Crystal & Symmetry & Case & observed & Functional & Remark & Volume [Å³/atom] \\
\hline
Ga2AlP2As & No. 119 & - & - & PET-OMat-S (machine-learned potential) & - & 21.8 \\
Y2Si2S7 & No. 12 & - & - & BEEF-vdW & - & 24.8 \\
RhCuAl4 & No. 124 & - & - & HSE06 hybrid DFT & - & 15.4 \\
AgC4N3 & Ima2 & - & - & rVV10 & - & 15.4 \\
TlAgCd2F4Cl2 & No. 107 & at 1 gigapascals & - & DFT (PBEsol) & - & 19.7 \\
Ti2Cr & No. 63 & -0.5% (001) biaxial strain & - & SevenNet-l3i5 (machine-learned potential) & - & 14.9 \\
Y3ZnIn2Al3 & P-62m & - & - & DFT (PBEsol) & - & 21.6 \\
K2Li4BiSb & No. 25 & uniaxial strain ε = -2.25% along [001] & - & r2SCAN meta-GGA & - & 28.0 \\
Y5LuN6 & No. 12 & - & - & PET-MAD-S 1.6 (machine-learned potential) & - & 14.5 \\
RbLi2Bi & No. 59 & - & - & SevenNet-0 (machine-learned potential) & - & 30.9 \\
Sc3In2YN6 & No. 10 & - & - & r2SCAN meta-GGA & - & 12.5 \\
GePb4C & No. 8 & - & - & DFT-LDA & - & 27.0 \\
AuNi5Sn2 & I4/mmm & - & - & SevenNet-l3i5 (machine-learned potential) & - & 14.1 \\
Sc3Ti3Ru2Al4 & I4/mmm & - & - & HSE06 hybrid DFT & - & 16.6 \\
MgMoN2 & No. 194 & at 12 gigapascals & MgMoN2 (P63/mmc) at ambient pressure: volume = 9.68 Å³/atom (298 K, diffraction) & DFT-LDA & - & 8.9 \\
VCo & No. 221 & - & - & LAK & - & 12.8 \\
Sc2PBi & No. 194 & - & - & DFT-LDA & doubtful: it relaxed to a cell whose proportions differ from the given one's by over 8% & 21.2 \\
ordered Mg0.4Cd0.6Se & No. 119 & - & - & PET-OMAD-S (machine-learned potential) & - & 27.3 \\
ordered Mg0.25Cd0.75S & No. 215 & - & - & DFT (PBEsol) & - & 24.2 \\
ordered MoS0.25Te1.75 & No. 156 & uniaxial strain ε = -2% along [0001] & - & r2SCAN+rVV10 & - & 24.2 \\
TaPd2P2 & No. 164 & - & - & SevenNet-0 (machine-learned potential) & - & 15.8 \\
K2CaZrS4 & No. 10 & - & - & Hartree-Fock & - & 27.1 \\
Ni3CuN & No. 221 & - & - & r2SCAN meta-GGA & - & 10.1 \\
diyttrium carbide electride & No. 166 & - & volume = 22.71 Å³/atom (diffraction) & PET-OMAD-S (machine-learned potential) & - & 22.2 \\
ZrS2 & C2/m & - & - & r2SCAN meta-GGA & - & 23.2 \\
Ag2Au3Sn & P1 & - & - & MACE-MPA-0 (machine-learned potential) & - & 19.0 \\
ordered Sr0.5Ca0.5Br2 & No. 65 & - & - & DFT-LDA & - & 33.8 \\
CaAu2Al & No. 194 & - & - & r2SCAN meta-GGA & - & 20.8 \\
Ag7Sn & No. 225 & +1.5% (111) biaxial strain & - & r2SCAN meta-GGA & - & 18.3 \\
SrMgO2 & I41/amd & - & - & rigid-ion Morse (force field) & - & 13.6 \\
ordered Cs0.5K0.5MgSb0.25As0.75 & No. 107 & - & - & PET-OMat-S (machine-learned potential) & - & 31.7 \\
NaRb2TlF6 & No. 148 & -1.5% (0001) biaxial strain & - & r2SCAN meta-GGA & - & 16.8 \\